Calculated properties

At the LDA level, a (110) thin film of cobalt monoaluminide (CoAl) (roughly 8 Å in thickness, outermost Al sites occupied by Pt) shows a workfunction of 5.6 eV.

At the PBEsol level, a Bi dopant on a Ge site in GeFe<sub>2</sub>O<sub>4</sub> in I4<sub>1</sub>/amd, No. 141 (substitution level 1/4) shows a length of lattice vector a of 6.012 Å, a unit-cell parameter c of 8.502 Å, a mean dopant-site bond length (CN = 4) of 2.180 Å and a change in average atomic volume of 5.867 %.

At the PBEsol level, O3-type sodium cobalt oxide shows a calculated energy gap of 0.8 eV.

At the PBEsol level, HfZr<sub>3</sub> in P6<sub>3</sub>/mmc, No. 194 shows a mean atomic volume of 22 Å^3/atom.

At the revPBE level, the (110) surface of Mo in Im-3m (8.9 Å film) shows a near-Fermi-level density of states (DOS, window half-width ≈ 0.2 eV) of 0.964 states/eV per atom.

According to LDA, the (010) surface of As2STe2 in Cm (3.9 Å film) has an ionization energy of 5.6 eV.

According to PBEsol, neutral N at an interstitial site in tetratantalum hafnium pentacarbide (HfTa<sub>4</sub>C<sub>5</sub>) in C2/m, No. 12 (30-atom supercell) has a maximum displacement of a host atom from its unrelaxed position of 0.189 Å.

Experiment gives GeS (orthorhombic layered, Pnma) an ionisation energy of 5.74 eV (XPS). According to rev-vdW-DF2, a 2D sheet of orthorhombic germanium(II) sulfide in Pnma, No. 62 (1 ML) has an ionization energy of 5.1 eV.

At the revTPSS level, a 2D sheet of Ga<sub>2</sub>TeSe in P6<sub>3</sub>mc, No. 186 (4-layer-thick film) (remark: doubtful) shows an ionization energy of 4.3 eV.

At the HSE06 level, a 2D sheet of GaNbS<sub>2</sub>Se<sub>2</sub> in Pm, No. 6 (2-layer-thick film) (remark: doubtful) shows a workfunction of 5.6 eV.

At the LDA level, a B dopant on an Al site in AlGa<sub>3</sub>N<sub>4</sub> in P-43m, No. 215 (substitution level 1/4) shows a substitutional energy of 1.9 eV.

Experiment gives undoped GaP (F-43m) a band gap of 2.2 eV (surface-barrier photoresponse). According to PBE0, Hg substituting for Ga in GaP in P3m1 (1 in 18) has a calculated widest gap in the density of states around E<sub>F</sub> of 1.665 eV, a calculated gap between the highest occupied and lowest unoccupied levels of 0.644 eV, a total magnetic moment per cell of 1 Bohr magnetons and a maximum site-projected spin moment of 0.067 Bohr magnetons.

According to PBEsol, a Cu dopant on a Pd site in palladium diselenide (PdSe<sub>2</sub>) in Pa-3, No. 205 (substitution level 1/8) has a length of lattice vector a of 6.140 Å, a mean dopant-site bond length (CN = 6) of 2.549 Å and a change in average atomic volume of -0.621 %.

At the PW91 level, In<sub>6</sub>Al in C2/m, No. 12 (remark: doubtful: it includes the strain energy of another functional's geometry) shows a formation enthalpy of 0.1 eV atom⁻¹.

At the AM05 level, a P dopant on a S site in O3-type sodium thiochromite (doped with 25% phosphorus) (remark: doubtful: the moment doesn't fit the electron count, so bands are partly filled on this k-mesh) shows a total magnetic moment per cell of 5.25 Bohr magnetons and a maximum site-projected spin moment of 2.987 Bohr magnetons.

Measurements on YNbO4 (C2/c) find an optical gap of 4.1 eV (absorbance spectrum). At the HSE06@PBE level, fergusonite yttrium orthoniobate in C2/c, No. 15 shows a calculated energy gap of 5.6 eV.

According to PBEsol, the (100) surface of monoclinic CoGe in C2/m (17.1 Å film) has a near-Fermi-level density of states (DOS, window half-width ≈ 0.2 eV) of 0.677 states/eV per atom.

At the PBE level, matlockite-type lanthanum oxide chloride(100) surface (film 8.1 angstroms in thickness) shows an ionization energy of 5.6 eV.

According to LDA, neutral P on the Al site (site 2 of 4) in GaAl<sub>4</sub>P<sub>5</sub> in Cm, No. 8 (30 atoms per supercell, pure elements as reference) (remark: doubtful: it includes the strain energy of another functional's geometry) has a defect formation enthalpy ΔH<sub>f</sub> of 3.0 eV.

At the LDA level, Al<sub>3</sub>In<sub>3</sub>Ga<sub>2</sub>N<sub>8</sub> in Cm, No. 8 (remark: doubtful: it includes the strain energy of another functional's geometry) shows a formation enthalpy of -1.0 eV atom⁻¹.

According to PBEsol, Al<sub>8</sub>AsPSb<sub>6</sub> in Amm2, No. 38 has a mean atomic volume of 27 Å^3/atom.

At the PET-OMAD-S (machine-learned potential) level, ScVSi<sub>2</sub> in Pmn2<sub>1</sub>, No. 31 shows a Voigt–Reuss–Hill shear modulus of 84.43 GPa and a polycrystalline Young's modulus (Hill) of 209.4 GPa.

At the PBE level, the (100) surface of InGaAlSb3 in Imm2 (11.1 Å film) shows a conduction band minimum below the vacuum level of 4.1 eV.

According to HSE06, Na<sub>3</sub>Sc<sub>3</sub>Ag<sub>6</sub>AsP<sub>5</sub> in P3, No. 143 (remark: doubtful: it includes the strain energy of another functional's geometry) has a ΔE<sub>mix</sub> vs. P-62m NaScAg<sub>2</sub>As<sub>2</sub> and P-62m NaScAg<sub>2</sub>P<sub>2</sub> of 3.456 meV/atom.

According to PBE, Te substituting for P in Al2PAs in P-4m2 (1 in 8) (remark: doubtful) has a substitutional energy of 1.5 eV.

At the PBEsol level, the (010) surface of IrPtGeSi in P21/m (5.4 Å film) shows a surface energy per unit area of 1.9 J m-2.

At the r2SCAN level, the (001) surface of alpha-cristobalite GeO2 in P41212 (10.8 Å film) shows an ionization energy of 8.3 eV.

According to PBEsol, a neutral Hf vacancy in HfZrTi2N4 in C2/m (32-atom cell, from the pure elements) has a defect formation enthalpy ΔH<sub>f</sub> of 2.8 eV.

According to LDA+U, brucite-type H<sub>2</sub>FeO<sub>2</sub> (remark: doubtful: the run may have ended in a false, metastable or unconverged electronic or spin state) has a calculated energy gap of 0.0 eV.

According to SevenNet-l3i5 (machine-learned potential), the (110) surface of MoCrAl in I4mm (11.0 Å film) has a surface energy per unit area of 1.9 J m-2.

At the PBE level, BaSrHfSnO6 in I-4 shows a mean atomic volume of 14 Å^3/atom.

Measurements on undoped SiC (2H, P63mc) find a band gap of 3.2 eV. According to r2SCAN, neutral Li at an interstitial site in 2H-carborundum (36-atom simulation cell, +1.5% equibiaxial strain parallel to (0001)) has a calculated widest gap in the density of states around E<sub>F</sub> of 2.774 eV and a calculated gap between the highest occupied and lowest unoccupied levels of 0.000 eV.